rhombohedral AlGaO₃ (R-3, No. 148), (11-20) surface plane, 7.3 Å thin film
functional: PW91
CBM depth below vacuum: 4.86 eV

TbN (Fm-3m), (001) surface, 4.9 Å film
functional: DFT-PBE
vacuum work function: 1.91 eV

L10 PtFe (P4/mmm, No. 123), (110) surface plane, 7.6 Å thin film
functional: DFT-PBEsol
mean density of states in a window of roughly ±0.2 eV centred on EF: 1.094 states/eV per atom
spin polarization around the Fermi energy: -54.70 %
maximum local spin moment: 3.149 μB

TaTi3Si4 (Pmmm), Mg substituting for Ti (site 1 of 3), 1 in 12
functional: DFT-r2SCAN
mean density of states in a window of roughly ±0.4 eV centred on EF: 0.523 states/eV per atom

monoclinic Ga₄In₂As₃N₃ (Cm, No. 8)
functional: PET-OMat-S (machine-learned potential)
formation energy per atom: -0.10 eV atom⁻¹

orthorhombic SnMg₂S₃ (Immm, No. 71)
functional: DFT-r2SCAN
formation energy per atom: -1.18 eV atom⁻¹

hexagonal VNb₄TaN₆ (P-6, No. 174)
functional: MACE-MPA-0 (machine-learned potential)
volume: 11.2 Å^3/atom

Sb₂Se₃, sheet
functional: DFT-r2SCAN
CBM depth below vacuum: 4.42 eV

CrIBr2, sheet
functional: DFT-PBEsol
maximum local spin moment: 2.768 μB

γ''-FeN, (110) surface plane, 6.0 Å thin film
functional: DFT-PBE
remark: doubtful
average nearest-neighbor distance: 1.785 Å
vertical distance between the film's topmost and bottommost nuclei: 4.602 Å
shortest interatomic contact: 1.753 Å

diaspore (HAlO₂) (Pnma, No. 62)
functional: HSE06@PBE
computed smallest direct gap: 7.876 eV

trigonal GaIn₅N₆ (P3m1, No. 156), neutral vacant indium site (site 2 of 5), simulation box of 36 atoms
functional: DFT-PBEsol
average outward relaxation of the first-neighbor shell around the defect: 0.195 Å
displacement d_max of the most displaced host atom: 0.262 Å

AlBN₂, sheet
functional: TPSS
computed band gap: 3.58 eV

tetragonal Cr₂MnO₄ (I4₁md, No. 109), palladium substituting for chromium, site fraction 1/8
functional: DFT (LDA)
net spin magnetization integrated over the cell: 1.997 μB
maximum local spin moment: 3.964 μB

alpha-Cr, (001) surface plane, 4.2 Å thin film
functional: vdW-DF2
remark: doubtful
mean density of states in a window of roughly ±0.2 eV centred on EF: 1.277 states/eV per atom
spin polarization around the Fermi energy: 28.61 %
maximum local spin moment: 2.711 μB

orthorhombic Ba₂GeSi (Amm2, No. 38)
functional: DFT-PBEsol
mean density of states in a window of roughly ±0.4 eV centred on EF: 0.439 states/eV per atom

monoclinic HgMg₅STe₃Se₂ (Cm, No. 8)
functional: DFT-PBEsol
volume: 29.2 Å^3/atom

Sb₂S₃, tin substituting for antimony (3-fold site) in a sheet, site fraction 1/12
functional: DFT-HSE06
CBM depth below vacuum: 5.53 eV

rhombohedral Al₅P₂As₃ (R3m, No. 160), (11-20) surface plane, 8.0 Å thin film
functional: PBE+D4
remark: doubtful: it includes the strain energy of another functional's geometry
specific surface energy: 1.01 J m⁻²

SbSI (Pnma), neutral Sb-on-I antisite, 24-atom cell, from the pure elements
functional: rSCAN
remark: doubtful: it includes the strain energy of another functional's geometry
formation energy E_f: 2.47 eV

tetragonal In₃PSb₂ (I-4m2, No. 119), (100) surface plane, 9.1 Å thin film
functional: DFT-PBE
CBM depth below vacuum: 4.13 eV

Ag2Cd (Immm), (001) surface, 9.0 Å film
functional: vdW-DF-cx
mean density of states in a window of roughly ±0.2 eV centred on EF: 0.280 states/eV per atom

TiMo3Ge8 (Pm)
functional: DFT-PBEsol
Mo–neighbour distance averaged over the 9 closest atoms: 2.669 Å

B20 RhSi, (001) surface plane, 7.1 Å thin film
functional: DFT-PBEsol
vacuum work function: 4.51 eV

trigonal GeSi₄C (P3m1, No. 156)
functional: PET-OMAD-S (machine-learned potential)
elastic stiffness constant C44: 51.98 GPa
Hill-averaged Poisson ratio: 0.261
calculated Vickers hardness (empirical relation): 8.655 GPa
longitudinal acoustic velocity (polycrystalline average): 7.426 km s⁻¹
speed of sound (shear waves, polycrystal): 4.222 km s⁻¹
Debye temperature from elastic wave velocities: 543.9 K

monoclinic In₃PAsSb (Cm, No. 8)
functional: DFT-PBEsol
volume: 29.2 Å^3/atom

zinc-blende InAs, (110) surface plane, 13.1 Å thin film
functional: DFT-r2SCAN
valence band maximum below the vacuum level: 5.12 eV
lab value: ionisation energy = 5.42 eV ((110) face)

InTe (R3m), sheet, 3 layers
functional: DFT-HSE06
computed band gap: 1.29 eV
lab value: InTe (P63/mmc): band gap = 1.8 eV (film, 2 layers, scanning tunnelling spectroscopy)

monoclinic InVMnB₂ (C2/m, No. 12)
functional: DFT (LDA)
remark: doubtful: it includes the strain energy of another functional's geometry
Mn₂InB₂–V₂InB₂ mixing energy (Cmmm endmembers as reference): 14.30 meV/atom

SnSi3 (P-4m2)
functional: DFT-PBE
a-axis length: 4.060 Å
cell parameter along the c axis: 5.797 Å

monoclinic Zr₂S₂SeTe (Pm, No. 6)
functional: DFT (LDA)
computed band gap: 0.00 eV

CuPt-ordered In₂AsSb, (11-20) surface plane, 8.9 Å thin film
functional: DFT-PBEsol
CBM depth below vacuum: 4.01 eV